According to DFT (r2SCAN), Cd2MgSe2Te (Cmc2_1) has a lowest optical-branch frequency at the BZ center (negative for an imaginary mode) of 27.54 1/cm, an average lattice thermal conductivity at 300 K of 3.305 W/m·K and an orientation-averaged phonon thermal conductivity at 300 K for isotopically pure material of 3.370 W/m·K.
According to DFT (r2SCAN), rhombohedral BiBaO3 (under uniaxial strain of -0.8% in the [0001] direction) (remark: without LO-TO splitting) has a top zone-centre optical mode of 522 1/cm. Experimentally, unstrained BiBaO3 (monoclinic distorted perovskite, C2/m) has a highest zone-centre phonon of 570 cm⁻¹ (Raman scattering).
According to DFT-PBEsol, InYF4 (C2/c) has a cell volume per atom of 18.6 Å³/atom.
According to DFT-PBEsol, B2 FeSi (+2% isotropic strain within the (110) plane) (remark: doubtful) has an average electron speed at the Fermi level of 1.563 10⁵ m/s.
At the OFR2 level, AlZnPdTi (F-43m) shows an E_f of -0.51 eV atom⁻¹.
According to r2SCANh+SOC, AlBiO3 (Cm) has a computed band-gap energy of 3.07 eV.
At the DFT-PBEsol level, AlGaNAs (Pmn2_1) shows a lowest optical-branch frequency at the BZ center (negative for an imaginary mode) of 67.79 1/cm.
At the DFT (r2SCAN) level, BiLaMg2O6 (R-3) shows a lowest optical-branch frequency at the BZ center (negative for an imaginary mode) of 88.53 1/cm.